Simulation summary

Compound & Space group & Theory & Mean atomic volume [A^3/atom] & experimental value \\
\hline
Cs3BP2 & Immm & r2SCAN+rVV10 & 37 & Cs3BP2 (C2/c): volume = 36.78 Å³/atom (diffraction) \\
HfTl2S3 & C2/m & DFT-r2SCAN & 26 & - \\
TaFe2LiO6 & Fdd2 & r2SCAN+U & 11 & - \\
Ni3Th2S2 & R-3m & DFT-r2SCAN & 21 & - \\
Hf2SrO4F2 & Pbcn & r2SCAN+rVV10 & 13 & - \\
AuCs6SbTe & Imm2 & r2SCAN+rVV10 & 56 & - \\
OsUNaO6 & P-31c & DFT-r2SCAN & 12 & - \\
AlCo4FeMnSi & P4/mmm & DFT-r2SCAN & 11 & - \\
ThWO2N2 & I41 & r2SCAN+rVV10 & 14 & - \\
CrRbF3 & Cmcm & r2SCAN+U & 17 & - \\
Cd2Cu2Ba2S5 & C2/m & DFT-HSE06 & 23 & - \\
CsGeBi & P63mc & r2SCAN+rVV10 & 38 & - \\
NbLuBa2O6 & P21/c & DFT-r2SCAN & 15 & - \\
Na4AuGa & I4/mcm & r2SCAN+rVV10 & 25 & - \\
SnOsK2H6 & P3m1 & DFT-r2SCAN & 24 & - \\
Mg2TiO4 & Pbam & DFT-r2SCAN & 10 & - \\
GaAsH2 & P213 & DFT-r2SCAN & 17 & - \\
Fr2HfCl6 & I4/mmm & HSEsol & 46 & - \\
Be2H2S3O12 & P1 & DFT-PBE & 13 & - \\
gamma-AlLiO2 & - & DFT-r2SCAN & 10 & volume = 10.52 Å³/atom (diffraction) \\
RuTiSrNaO6 & P-1 & r2SCAN+U & 12 & - \\
Li3BN2 & R-3m & DFT-r2SCAN & 9 & Li3BN2 (P42/mnm): volume = 9.45 Å³/atom (diffraction) \\
La2O2NF & C2/m & DFT-r2SCAN & 18 & - \\
FeSr3Li2N3 & Pmmm & DFT-r2SCAN & 18 & - \\
Ni2TaSn & Fm-3m & DFT-r2SCAN & 14 & - \\
Ru2CuKO6 & C2/m & r2SCAN+rVV10 & 14 & - \\
MnCaF5 & C2/c & DFT-PBE & 15 & MnCaF5 (P2/c): volume = 14.28 Å³/atom (293 K, diffraction) \\
PtBr2 & C2/m & r2SCAN+D4 & 28 & - \\
Ba7O12 & I4/mmm & DFT-r2SCAN & 18 & - \\
GaPO4 & P-1 & DFT-PBE & 13 & GaPO4 (P3121): volume = 12.60 Å³/atom (173 K, diffraction) \\
GaInPt & P4/nmm & DFT-r2SCAN & 20 & - \\
Zn4LiAs3 & R-3m & DFT-r2SCAN & 19 & - \\